Simulation summary

1. rock-salt NaCl [Fm-3m]: DFT-LDA B0 32 GPa [experiment: bulk modulus = 23.8 GPa (halite, static compression)]
2. VNbCP [R3m]: MACE-MPA-0 (machine-learned potential) B0 184 GPa
3. wurtzite ZnS: DFT (PBEsol) B0 79 GPa [experiment: bulk modulus = 76 GPa (single crystal)]
4. 2H-GaP: DFT (PBEsol) B0 85 GPa [experiment: GaP (zincblende, F-43m): bulk modulus = 87.4 GPa (EXAFS)]
5. Ti2HfCN2 [I4/mmm]: DFT (r2SCAN) B0 270 GPa
6. ordered SrTe0.5S0.5 [P4/mmm]: PET-OMAD-S (machine-learned potential) B0 45 GPa
7. Sc2NiPd [Fm-3m]: DFT (PBEsol) B0 122 GPa
8. zinc-blende InP [F-43m], at 4 GPa: DFT (PBEsol) B0 85 GPa [experiment: InP (F-43m) at ambient pressure: bulk modulus = 72.5 GPa]
9. KNa3F4 [Pm-3m]: DFT (PBE) B0 39 GPa
10. B1 LuN: DFT (PBEsol) B0 185 GPa
11. TiTaAl2 [Pmmm]: DFT (PBEsol) B0 143 GPa
12. KScO2 [R-3m]: BLYP B0 96 GPa